Computed values

orthorhombic SnInAu6 in Cmmm, no. 65, strained +0.75% in shear between [100] and [010]; AM05; computed band gap: 0.0 eV
orthorhombic Au4Pd3La2 in Fmmm, no. 69; PET-OMat-S (machine-learned potential); volume: 20 Å³ per atom
SiAs in R3m, on the lattice of SiP; HSE06+D3(BJ) (remark: doubtful: the gap is so narrow that the bands may be crossed or inverted); computed band gap: 0.1 eV; vs measured: unstrained SiAs (C2/m): band gap 1.45 eV (powder, diffuse reflectance)
cubic Cd8IrCu3 in Pm-3m, no. 221; BEEF-vdW; lowest optical phonon at the zone centre (negative if imaginary): 57.20 cm⁻¹
NbVB6 in Cm; PBEsol; computed band gap: 0.0 eV
cubic GeF4 in I-43m, no. 217, under 2 GPa; HSE06+D3; onset of strong absorption (10 per μm): 8.415 eV; reflectance at 589 nm: 2.344 %; refractive index at 589 nm: 1.361; extinction coefficient at 589 nm: 0.000; refractive index at 193 nm: 1.439; extinction coefficient at 193 nm: 0.000
orthorhombic Hf2SSeTe2 in Pmm2, no. 25, under 0.5 GPa; PBEsol; volume: 27 Å³ per atom
NbW2Co4 in I4mm; PBEsol+DMFT; largest lasting moment of a d shell in the paramagnet: 1.157 μB; largest instantaneous moment of a d shell: 1.727 μB; mass enhancement of the quasiparticles: 2.494
NaBa4Ta3O12 in Im-3m; PBEsol; electron effective mass: 0.76 electron masses
MoSe2 in P-6m2, at 1 GPa; HSE06+D3; volume: 20 Å³ per atom
Hf3V2C3N2 in I4/mmm; r2SCAN; lowest optical phonon at the zone centre (negative if imaginary): 96.23 cm⁻¹
FeGa4 in P4/mmm; HSE06 (remark: doubtful); formation energy: 0.0 eV per atom
orthorhombic SrCs2Te2 in Ibam, no. 72; PET-OMAD-S+D3(BJ) (machine-learned potential); volume: 48 Å³ per atom
tetragonal Ir3NbV2 in P4/mmm, no. 123; HSE06; elastic constant C33: 479.1 GPa; elastic constant C44: 155.7 GPa; Poisson's ratio (Hill average): 0.322; longitudinal speed of sound in a polycrystal: 5.547 km/s; transverse speed of sound in a polycrystal: 2.842 km/s; elastic Debye temperature: 391.8 K
rhombohedral GaAlAg2O4 in R-3m, no. 166; GAM; shear modulus (Hill average): 47.69 GPa; Young's modulus (Hill average): 127.1 GPa; elastic constant C11: 222.6 GPa; elastic constant C12: 77.01 GPa; elastic constant C13: 48.01 GPa
tetragonal InRu2Y3 in P4/mmm, no. 123; PET-OMat-S (machine-learned potential); bulk modulus: 83 GPa
rock-salt GaAs in Fm-3m, no. 225; r2SCAN; volume: 19 Å³ per atom; vs measured: GaAs (F-43m): volume 22.59 Å³/atom (diffraction)
orthorhombic In2Pb2O5 in Immm, no. 71; SOGGA (remark: doubtful); hole mass (harmonic mean over directions): 1.958 m_e
orthorhombic V2PbO6 in Pmma, no. 51; r2SCAN; computed band gap: 0.3 eV; vs measured: V2PbO6 (Pnma): band gap 2.6 eV
monoclinic AuPt3Hf4 in Pm, no. 6; HSE06; formation energy: -1.1 eV per atom
hexagonal WMnP2 in P63/mmc, no. 194; HSE06 (remark: doubtful: it includes the strain energy of another functional's geometry); formation energy: -0.3 eV per atom
Cd4Sb2Se in I4/mmm; r2SCAN+D3(BJ)-ATM+SOC; volume: 29 Å³ per atom
monoclinic Pt4Co2Ni2Fe in Cm, no. 8; PBEsol; formation energy: -0.1 eV per atom
Sc2Ni11AuIn2 in I4/mmm; PBEsol; density: 9.442 g/cm³; mean distance to the nearest neighbour: 2.588 Å; lattice constant a: 5.326 Å; lattice constant c: 14.41 Å; mean distance from the Ni site to its 12 nearest neighbours: 2.622 Å